[r²SCAN] rock-salt gallium nitride (Fm3̄m), treated as non-magnetic: cell volume per atom = 9.4 Å³/atom [experiment: GaN (P63mc): volume 11.52 Å³/atom (diffraction)]